Calculated properties

| formula | space group | method | remark | result | observed |
|---|---|---|---|---|---|
| Bi3O4Cl | C2/c | HSE06+D3 | - | formation energy per atom -1.25 eV atom⁻¹ | - |
| 1T-GeI2 | - | HSE06, corrected for spin-orbit coupling | - | formation energy per atom -0.32 eV atom⁻¹ | formation enthalpy = -77.83 kJ/mol (powder, 298 K, solution calorimetry) |
| zircon-type HoVO4 | - | r2SCAN+D3 | - | volume per atom 13.0 Å³/atom | volume = 13.30 Å³/atom (diffraction) |
| chalcopyrite CuInSe2 | I-42d | PBE0 | - | formation energy per atom -0.61 eV atom⁻¹ | formation enthalpy = -200 kJ/mol |
| Sn2P2S6 | Pc | SCAN | - | volume per atom 24.2 Å³/atom | volume = 22.86 Å³/atom (diffraction) |
| Heusler Co2TiSi | - | HSEsol | - | formation energy per atom -0.76 eV atom⁻¹ | formation enthalpy = -245 kJ/mol (give or take 0.018, at 298 K, by direct synthesis calorimetry) |
| tolbachite (CuCl2) | C2/m | BLYP | it relaxed far from the starting structure | volume per atom 94.8 Å³/atom | volume = 21.92 Å³/atom (diffraction) |
| D019 LaAl3 | - | DFT (PBEsol) | - | formation energy per atom -0.44 eV atom⁻¹ | formation enthalpy = -176 kJ/mol (powder, direct calorimetry) |